DFT results

monoclinic Na3LiNiTeO6 [C2, #5] | r2SCAN+U | computed minimum direct energy gap 3.06 eV | computed band-gap energy (incl. SOC) 3.01 eV
trigonal NaTlRuF6 [P312, #149] | DFT-HSE06 | computed minimum direct energy gap 2.33 eV
tetragonal Li2PbTa2O7 [I4/mmm, #139] | DFT-HSE06 | computed minimum direct energy gap 4.38 eV | computed band-gap energy (incl. SOC) 3.48 eV | computed SOC-corrected minimum direct gap 4.32 eV
LiNpBe2H8 [P-3m1] | DFT-HSE06 | computed minimum direct energy gap 2.53 eV
rhombohedral K2SrGeCl6 [R3, #146] | DFT-HSE06 | computed minimum direct energy gap 4.94 eV | computed band-gap energy (incl. SOC) 4.88 eV
monoclinic Cs2Ni3F8 [C2/m, #12] | DFT-HSE06 | computed minimum direct energy gap 6.05 eV
Tl2InPaS4 [P2/m] | r2SCAN+rVV10 | computed minimum direct energy gap 0.42 eV | computed band-gap energy (incl. SOC) 0.00 eV
RbAgGa2Cl8 [P-3] | r2SCAN+rVV10 | computed minimum direct energy gap 3.60 eV
orthorhombic TiS3 [Cmcm, #63] | DFT-HSE06 | computed minimum direct energy gap 1.00 eV | computed band-gap energy (incl. SOC) 1.00 eV [experiment: TiS3 (P21/m): band gap = 1.3 eV, band gap = 0.9 eV (77 K, photocurrent spectroscopy)]
monoclinic Rb2Tl2Se2S [C2/m, #12] | DFT-HSE06 | computed minimum direct energy gap 0.65 eV | computed band-gap energy (incl. SOC) 0.47 eV | computed SOC-corrected minimum direct gap 0.62 eV
orthorhombic TlCoCl3 [Pbca, #61] | DFT-HSE06 | computed minimum direct energy gap 4.18 eV | computed band-gap energy (incl. SOC) 4.15 eV
tetragonal LiSiBO4 [I-4, #82] | DFT-HSE06 | computed minimum direct energy gap 9.09 eV | computed band-gap energy (incl. SOC) 8.59 eV